Simulation summary

crystal & symmetry & system & method & remark & computed band gap [eV] & experiment \\
\hline
AuInGa4Se8 & F-43m & on the lattice of AuInCr4Se8 & r²SCAN & doubtful: so small a gap may close between the k-points & 0.1 & - \\
monoclinic ordered SnS₀.₆Se₁.₄ & Cm, #8 & under biaxial strain of +2.4% in the (010) plane & B3LYP & - & 1.6 & - \\
trigonal ordered ZnS₀.₅Se₀.₅ & P3m1, #156 & - & HSE06@PBE & - & 2.6 & - \\
Hf2N & P42/mnm & +3% uniaxial strain along [001], other dimensions held & WC & - & 0.0 & - \\
β-gallium(III) oxide & C2/m, #12 & - & HSE06@PBE & - & 3.6 & band gap 4.6 eV (beta, monoclinic, powder, 300 K, diffuse reflectance) \\
Rb2PtC2 & P-3m1 & - & r²SCAN & - & 1.2 & - \\
CaCo2Si4O12 & C2 & - & PBEsol & - & 0.0 & - \\
tetragonal Br₃Mg₂PPb & P4/mmm, #123 & - & PBE+D3 & - & 0.0 & - \\
tetragonal ordered Ta₀.₂₅Nb₀.₇₅Co₂ & P-4m2, #115 & under biaxial strain of -3% in the (001) plane & r²SCAN & - & 0.0 & - \\
Hf3S5Te & - & sheet, +3% biaxial strain in its plane & r²SCAN & - & 1.6 & - \\
KBa4P3O & I4/mcm & - & HSEsol & - & 1.9 & - \\
NiAgCu2 & R3m & +2% uniaxial strain along [0001], other dimensions held & PBE & - & 0.0 & - \\